Computed values

At the r²SCAN+D4 level, HgTi(BO3)2 (space group R-3) shows a lowest optical phonon frequency of 114 cm^-1, an ω_max(Γ) with LO–TO splitting of 1372 cm^-1, a total bandwidth of hyperbolic dispersion of 401 cm^-1 and a lowest polar phonon frequency of 114 cm^-1.

At the r2SCAN level, Fr2NaAsI6 (space group Fm-3m) shows a magnetization M of 0.00 Bohr magnetons per atom.

According to r2SCAN, kalsilite (KAlSiO4) (space group P63) has an average volume per atom of 14.4 Å3/atom. Experimentally, it has a volume of 14.35 Å³/atom (diffraction).

At the HSE06 level, α-PbSnF4 (space group P4/nmm) shows a computed E_g^dir of 4.46 eV. In the lab, PbSnF4 (fluorite, Fm-3m) shows a band gap of 3.5 eV (quenched to room temperature).

At the HSE06 level, Sr3Mn4Hg2P6 (space group C2/m) shows a computed E_g^dir of 0.87 eV.

According to r²SCAN, Reuss's bound at 300 K, Ti2BN (space group Cmcm) has a bulk modulus in the Reuss approximation at T = 300 K from the r2SCAN meta-GGA of 231 GPa.

At the HSE06 level, CsBiTa2O7 (space group Pmc21) shows an average volume per atom of 15.8 Å3/atom.

According to r2SCAN, MgZn2P2 (space group P-3m1) has an ε_∞ of 10.59, a lowest optical phonon frequency ω_opt(Γ) of 99 cm^-1 and an ω_max(Γ) with LO–TO splitting of 345 cm^-1.

According to r2SCAN, LiBeP (space group P4/nmm) has a crystal density of 1.99 g/cc, a formation energy with respect to competing phases of -127 meV atom⁻¹ and a cohesive energy of 3.59 eV/atom. Experimentally, LiBeP (P4/nmm) has a density of 1.98 g/cm³ (anti-PbFCl type).

At the r²SCAN+rVV10 level, antimony sulfochloride (SbSCl) (space group Pnma) shows an average volume per atom of 25.3 Å3/atom.

According to r2SCAN, NbH (space group Cccm) has a computed band gap of 0.00 eV.

At the r2SCAN level, Ni3InSnSe2 (space group R-3m) shows a formation enthalpy of -0.33 eV/atom.